Simulation summary

compound  symmetry  case  functional  remark  result  experimental value
Ta3Nb2C5  C2/m  neutral niobium vacancy, supercell size: 30 atoms  PBEsol  -  electronic DOS in a window of about ±0.4 eV centered on the Fermi energy 0.284 states/eV per atom  -
indium(I) chloride  Cmcm  -  r2SCAN  -  cell length a 4.293 Å; lattice parameter b 12.33 Å; unit cell dimension c 4.445 Å  -
WMo2VS8  Pmm2  substitutional arsenic impurity at the sulfur site (next to 1 Mo and 2 W), 6.25% As-doped  vdW-DF-C09  doubtful  electronic DOS in a window of about ±0.4 eV centered on the Fermi energy 0.368 states/eV per atom  -
CrN  I4/mmm  O substituting for N, 1 in 16  PBEsol  -  cell length a 2.889 Å; unit cell dimension c 4.071 Å; ⟨d⟩ from the doped site to its 6 NNs 2.118 Å; volumetric strain based on volume per atom 0.558 %  -
Zr2Al  I4/mcm  neutral carbon interstitial defect, supercell size: 24 atoms  PBEsol  -  electronic DOS in a window of about ±0.4 eV centered on the Fermi energy 0.973 states/eV per atom  -
lithium hydroxide  P4/nmm  2D sheet, 2 layers thick  LDA  -  ionization energy 5.06 eV  -
Sn2Si4C5Ge  Cm  substitutional boron impurity at the silicon site (site 1 of 4), 1 of 12 replaced  r2SCAN+SOC  doubtful: it includes the strain energy of another functional's geometry  energy of substitution 0.55 eV  -
Si6Sn5Ge  P31m  -  SevenNet-l3i5 (machine-learned potential)  -  G_H 26.35 GPa; VRH-averaged elastic modulus E 67.05 GPa; ω_max(Γ) of the simulation cell 320.3 cm^-1; enthalpy of mixing ΔH_mix from the P63mc end members SiSn and SiGe 27.41 meV atom⁻¹; VRH Poisson's ratio 0.272; H_V (empirical estimate) 3.978 GPa  -
delta1-molybdenum mononitride  -  (11-20) facet, 10.0 Å thick  r2SCAN  -  calculated bandgap 0.00 eV  bulk MoN (phase not stated): band gap = 0 eV (a metal, no gap)
Si3C  P-4m2  P substituting for Si (next to 4 Si), under +1.2% of biaxial strain in the (001) plane, 1 in 24  PBEsol  -  cell length a 3.454 Å; unit cell dimension c 4.924 Å; ⟨d⟩ from the doped site to its 4 NNs 2.264 Å; volumetric strain based on volume per atom -0.763 %  -
CdZnSSe  Pmm2  substitutional chlorine impurity at the sulfur site, 1 of 8 replaced  PBEsol  -  calculated largest eigenvalue gap in the neighborhood of the Fermi level 0.860 eV; calculated energy separation between the highest filled and lowest empty states 0.000 eV  Cd0.5Zn0.5S0.5Se0.5 (wurtzite, P63mc): band gap = 2.45 eV (film, 300 K, optical transmission)
Ga6N3AsP2  P31m  -  LDA  -  cell length a 6.052 Å; unit cell dimension c 5.854 Å  -
CrSi  P213  (001) surface, 9.1 Å film  r2SCAN  doubtful  work function φ 4.40 eV  CrSi (P213): work function = 3.47 eV (298 K)
BeTe  F-43m  -  GFN1-xTB (tight binding)  -  cell volume per atom 21.4 Å³ per atom  -
MoSiC2  P6_3mc  neutral carbon interstitial, supercell size: 32 atoms  PBE  -  electronic DOS in a window of about ±0.4 eV centered on the Fermi energy 0.469 states/eV per atom  -
CaNi2P2  I4/mmm  neutral calcium-on-nickel antisite, supercell size: 25 atoms  PBEsol  -  electronic DOS in a window of about ±0.4 eV centered on the Fermi energy 0.381 states/eV per atom  -
LaCo2As2  I4/mmm  (101) surface, 3.8 Å film  PBE  -  electronic DOS in a window of about ±0.2 eV centered on the Fermi energy 0.915 states/eV per atom; spin polarisation of the electronic states near the Fermi level -66.80 %; highest spin moment of any atom 0.487 Bohr magnetons  -
B4 magnesium sulfide  -  neutral sulfur vacancy, biaxially strained by +1.6% in the (0001) plane, cell of 36 atoms  PBEsol  -  average outward relaxation of the first-neighbor shell around the defect -0.204 Å; maximum host-atom displacement 0.272 Å  -
w-boron nitride  P6_3mc  substitutional sulfur impurity at the nitrogen site, 1 of 36 replaced  PBE+D3(BJ)  doubtful: the moment doesn't fit the electron count, so bands are partly filled on this k-mesh  total spin moment per cell 0.771 Bohr magnetons; highest spin moment of any atom 0.127 Bohr magnetons  -
Si7Ge6Sn  Cm  substitutional aluminum impurity at the silicon site (site 6 of 7), 1 of 21 replaced  PBE  -  energy of substitution 0.09 eV  -
FeB-type manganese monoboride  -  (001) facet, 8.1 Å thick  PBEsol  -  calculated bandgap 0.00 eV  bulk MnB (Pnma): band gap = 0 eV (a metal, no gap)
ScGaAlInO6  R3  -  LDA  -  transverse wave speed c_T in a polycrystalline solid 3.963 km s⁻¹; Θ_D (elastic) 609.9 K  -
GaAlAsSb  R3m  (11-20) surface, 8.3 Å film  PBE+D3(BJ)  -  calculated smallest valence-to-conduction band gap at the same k-point 1.108 eV  -
orthorhombic mercuric oxide  -  substitutional fluorine impurity at the oxygen site, 1 of 16 replaced  PBE+D3(BJ)  -  energy of substitution -0.77 eV  -
Sc2InN3  P-3m1  (10-10) facet, 8.4 Å thick  rev-vdW-DF2  doubtful: it includes the strain energy of another functional's geometry  specific surface energy 3.04 J m-2  -
rutile-type osmium dioxide  -  (001) facet, 8.0 Å thick  PBEsol  -  specific surface energy 2.35 J m-2  -
Li5Sn2  R-3m  (0001) facet, 19.8 Å thick  PBE  -  electronic DOS in a window of about ±0.2 eV centered on the Fermi energy 0.356 states/eV per atom  -
MnCoIn2  P4/mmm  -  revPBE  -  net magnetic moment μ 1.01 Bohr magnetons per atom  -
Mo2AlC MAX phase  -  neutral nitrogen interstitial defect, supercell size: 32 atoms  PBE  -  electronic DOS in a window of about ±0.4 eV centered on the Fermi energy 0.546 states/eV per atom  -
NiCu  Pm-3m  (110) facet, 7.9 Å thick  LDA  doubtful: it includes the strain energy of another functional's geometry  specific surface energy 2.26 J m-2  -
Sr2HfTiO6  I4/m  (100) facet, 11.2 Å thick  PBE  -  ionization energy 6.29 eV  -
chalcopyrite CdSnAs2  I-42d  (110) surface, 8.6 Å film  PBE  doubtful: it includes the strain energy of another functional's geometry  specific surface energy 0.44 J m-2  -